Computed values

At the DFT (PBEsol) level, Y2NiAlO6 in R-3 shows a cell volume per atom of 10.2 A^3/atom.

According to PET-OMat-S (machine-learned potential), Ge$_2$SiN$_4$ in R3m (biaxially strained by +0.75% in the (0001) plane) has a cell volume per atom of 9.7 A^3/atom.

According to DFT-LDA, ordered Ge$_{0.5}$Sn$_{0.5}$S$_{0.5}$Te$_{0.5}$ in P4/mmm (P = 2 GPa) has a cell volume per atom of 23.8 A^3/atom.

According to DFT (PBE), TaSiC2 in P-4m2 has a density of 7.747 g/cm3, an average distance from each atom to its closest neighbor of 1.976 angstrom, a unit-cell edge length a of 3.228 angstrom, a unit-cell parameter c of 4.794 angstrom and an avg. NN distance at the Ta site (4 neighbors) of 2.087 angstrom.

At the DFT (PBEsol) level, ilmenite-type LiAsO$_3$ shows a cell volume per atom of 9.6 A^3/atom. Experimentally, it has a volume of 9.48 Å³/atom (diffraction).

According to DFT (PBE), Ga$_2$InSb$_3$ in Cm has a cell volume per atom of 32.1 A^3/atom.

At the DFT (PBEsol) level, VZrF$_6$ in I4/mmm shows an E$_f$ of -3.26 eV atom⁻¹.

According to PET-OMat-S (machine-learned potential), GeSi$_2$C$_3$ in Cm has a cell volume per atom of 13.3 A^3/atom.